Compound	Symmetry	System	lab value	Method	Remark	Result
Ba1 Hf1 O6 Sc2	No. 155	-	-	MACE-MPA-0+D3(BJ) (machine-learned potential)	-	lowest optical phonon frequency at Γ (imaginary shown as negative) -223.8 1/cm
Cu2 Hg1 O4 Sn1	No. 121	-	-	DFT (PBE)	-	magnetic moment 0.02 μ_B/atom
neodymium cuprate	No. 139	-	volume = 13.53 Å³/atom (diffraction)	PET-OMat-S (machine-learned potential)	-	volume 13.9 Å³ per atom
F4 Pb1 Sr1	No. 166	ε_biax = +2% in the (0001) plane	-	DFT (PBE)	-	total energy per atom referenced to zero strain 3.387 meV atom⁻¹; average in-plane normal stress (+ tensile, − compressive) 1.808 GPa
N1 Pb1 Sb1 V1	No. 156	-	-	DFT (PBEsol)	-	computed band gap Eg 0.00 eV
Pt1 S2 Se2 Sn1	No. 10	-	-	GW (G₀W₀@PBE)	-	computed minimum vertical band gap 1.088 eV
Ba2 O6 Pb1 Zr1	No. 123	-1% [001] uniaxial strain	-	DFT (r2SCAN)	-	total energy per atom referenced to zero strain 1.166 meV atom⁻¹; tension-positive uniaxial stress -2.486 GPa
Ga2 S1 Se1	No. 186	+2% [1-100] uniaxial strain	unstrained Ga2 S1 Se1 (alloy, P63/mmc): electronic permittivity = 6.21 (single-oscillator fit of optical refractive index)	PBE+D3(BJ)	doubtful	mean clamped-ion dielectric constant 7.226; mean long-wavelength refractive index 2.688
Cu3 Ni2	No. 12	ε_biax = +2.4% in the (001) plane	-	PET-OMat-S (machine-learned potential)	-	total energy per atom referenced to zero strain 8.612 meV atom⁻¹; average in-plane normal stress (+ tensile, − compressive) 4.807 GPa
SnO2	P6222	-	SnO2 (P42/mnm): volume = 11.92 Å³/atom (diffraction)	DFT (PBE)	-	volume 23.1 Å³ per atom
Ga1 Ge1	No. 186	-	-	DFT (PBEsol)	-	density 5.317 g/cc; average nearest-neighbour interatomic distance 2.424 Å; a-axis lattice constant 3.749 Å; c lattice constant 7.307 Å; average Ga-site bond length (4 nearest neighbors) 2.473 Å
AlGaN2	P3m1	-1% biaxial strain in the (11-20) plane	-	DFT (r2SCAN)	-	lowest optical phonon frequency at Γ (imaginary shown as negative) 190.3 1/cm
LaCo3B4O12	R32	+1% biaxial strain in the (0001) plane	-	LAK	-	computed minimum vertical band gap 2.012 eV
Cd3 Hg1 S2 Te2	No. 156	-	-	rev-vdW-DF2	-	computed band gap Eg 0.00 eV
Hf1 O8 Si1 Ti2	No. 6	-	-	DFT (PBEsol)	-	hole eff. mass (directional harmonic avg.) 1.839 mₑ
perovskite MgGeO3	Pnma	-0.5% biaxial strain in the (001) plane	unstrained MgGeO3 (ilmenite, R-3): density = 4.97 g/cm³	DFT (PBEsol)	-	a-axis lattice constant 5.117 Å; cell parameter along the b axis 7.214 Å; c lattice constant 4.980 Å; density 5.236 g/cc; average nearest-neighbour interatomic distance 1.922 Å; smallest first-neighbour distance of magnesium 2.036 Å